SnNiPd2 in P4/mmm | DFT-PBEsol | bulk modulus 181 GPa
BiZnCaSb in I4/mmm, +1% (100) biaxial strain | DFT-PBEsol | calculated band gap 0.0 eV
Li in Im-3m | WC | volume 21 Å³/atom; vs experiment: volume = 21.05 Å³/atom (20 K, diffraction)
ZnMg4SeTe4 in Cm | DFT-HSE06 | mean electron effective mass 0.18 m_e
Al3MgZn4Rh4Ir4 in P-42m | DFT-PBEsol | formation energy -0.6 eV/atom
TiGeO4 in I-4, +0.75% (001) biaxial strain | BEEF-vdW | calculated band gap 4.4 eV
γ′-Ni3Al in Pm-3m, -1.6% uniaxial strain along [111] | DFT-HSE06 | density of states within about 0.2 eV of the Fermi level 0.209 states/eV per atom | spin polarisation near the Fermi level 15.44 % | largest spin moment on one atom 0.556 μB; vs experiment: unstrained Ni3Al (cubic Cu3Au type (L1_2), Pm-3m): ordered moment = 0.075 μB (for Ni, magnetisation)
COS in R3m | rVV10 | volume 20 Å³/atom
trirutile Ta2MgO6, -4.5% (001) biaxial strain | DFT-HSE06 | volume 11 Å³/atom; vs experiment: unstrained Ta2MgO6 (P42/mnm): volume = 11.38 Å³/atom (diffraction)
ScIn2B2N5 in R3m | DFT-HSE06 | calculated band gap 1.9 eV
Hf2Te3SCl4 in Cm | r2SCAN+D3(BJ) | formation energy -1.4 eV/atom
Sr2ReCdO6 in Fm-3m | SevenNet-l3i5 (machine-learned potential) | lowest optical phonon at the zone centre (negative if imaginary) -173.8 cm⁻¹
Ge2N2O in Cmc2_1, -1.5% [100] uniaxial strain | PET-MAD-S 1.6 (machine-learned potential) | energy relative to the unstrained cell 1.592 meV/atom | uniaxial stress, positive in tension -2.466 GPa
MnCdS2 in Cm, +1% (100) biaxial strain | DFT-PBEsol | mean electron effective mass 0.25 m_e
TaCo3 in I4/mmm | DFT-r2SCAN | reflectance at 589 nm 59.69 % | refractive index at 589 nm 4.791 | extinction coefficient at 589 nm 3.742 | refractive index at 193 nm 1.247 | extinction coefficient at 193 nm 2.537
NaK7O4 in Imm2 | DFT (LDA) | calculated smallest direct gap 0.622 eV
Cu2Au8Mn in C2/m | PET-OMat-S (machine-learned potential) (remark: without LO-TO splitting) | highest zone-center phonon frequency 174 cm-1
BiAgSb2Te4 in Pmmm | DFT-PBEsol | energy relative to the I4/mmm order -3.267 meV/atom
PtCu2 in P-3m1 | DFT-r2SCAN | elastic constant C13 129.9 GPa | elastic constant C33 300.1 GPa | elastic constant C44 52.33 GPa | Poisson's ratio (Hill average) 0.339 | longitudinal speed of sound in a polycrystal 4.600 km/s | transverse speed of sound in a polycrystal 2.270 km/s
SnTe2 in P63mc | rev-vdW-DF2 | volume 31 Å³/atom
CoAg8 in I4/mmm | SevenNet-l3i5 (machine-learned potential) (remark: not the ground state) | lowest optical phonon at the zone centre (negative if imaginary) 86.82 cm⁻¹
CmS2 in P2_1/m | PBEsol+SOC | net magnetic moment 0.0 μB/atom
SnZnRb2Te4 in I-42m | PBEsol+U | mean electron effective mass 0.35 m_e
ZrHfSe6 in Pm, constrained to the HfZrS6 lattice | DFT (LDA) | density of states within about 0.2 eV of the Fermi level 0.203 states/eV per atom